DFT results

Compound	Space group	System	measured	Functional	Remark	Result
platinum monobismuthide (PtBi)	No. 194	keeping the MnBi lattice	-	GGA-PBEsol	-	mean nearest-neighbour (NN) spacing 2.816 Å; average Pt-site bond length (8 nearest neighbors) 2.817 Å
NbTaCSi	R3m	-	-	SevenNet-l3i5 (machine-learned potential)	-	Voigt–Reuss–Hill shear modulus 81.21 GPa; VRH-averaged elastic modulus E 211.6 GPa; single-crystal elastic constant C11 265.0 GPa; single-crystal elastic constant C12 100.3 GPa; single-crystal elastic constant C13 153.5 GPa; single-crystal elastic constant C33 277.5 GPa
GaB2N2P	Amm2	on the lattice of AlB2N2P	-	rVV10	-	electron band mass 0.41 m₀
ScAlO3	C2/m	+1.6% biaxial strain in the (001) plane, other dimensions held	-	GGA-PBEsol	-	lowest zone-center optical phonon frequency (negative if imaginary) 111.2 cm^-1; average ε∞ 3.814; n∞ (orientational average) 1.953
PbAuNd	No. 186	-	-	GGA-PBEsol	-	density of states N(E) averaged over approximately EF ± 0.2 eV 2.120 states/eV per atom; spin polarization near the Fermi level 85.91 %; largest local magnetic moment (spin contribution) 3.099 μ_B
NaAlSi	P4/nmm	+2.25% biaxial strain in the (001) plane, other dimensions held	-	LDA	without LO-TO splitting	highest optical phonon frequency at Γ 387 cm^-1
D03 GaFe3	-	-	ordered moment = 1.7 μB (for Fe)	GGA-PBEsol	-	density of states N(E) averaged over approximately EF ± 0.2 eV 0.811 states/eV per atom; average vF 2.583 10⁵ m/s; spin polarization near the Fermi level -41.53 %; largest local magnetic moment (spin contribution) 2.365 μ_B; orientationally averaged unscreened plasma frequency 4.131 eV; orientation-averaged ρλ product 11.36 10⁻¹⁶ Ω m²
SiGe	No. 186	biaxial ε∥ = -4.5%, (0001) plane	-	r²SCAN	-	lowest zone-center optical phonon frequency (negative if imaginary) 55.04 cm^-1
TaNb2VO10	Pm	-2.25% biaxial strain in the (001) plane, other dimensions held	-	PET-OMat-S+D3(BJ) (machine-learned potential)	-	strain energy per atom 15.19 meV atom⁻¹; half-trace of the in-plane stress tensor (compression negative) -8.450 GPa
half-Heusler yttrium palladium bismuthide	-	ε_[110] = +1%, uniaxial	-	GGA-PBE	-	cell volume per atom 25.4 Å³/atom
AgPtRu2	No. 156	under 12 GPa	-	r²SCAN	-	cell volume per atom 14.2 Å³/atom
TlYGe	No. 63	-	-	vdW-DF-cx	-	density of states N(E) averaged over approximately EF ± 0.2 eV 0.514 states/eV per atom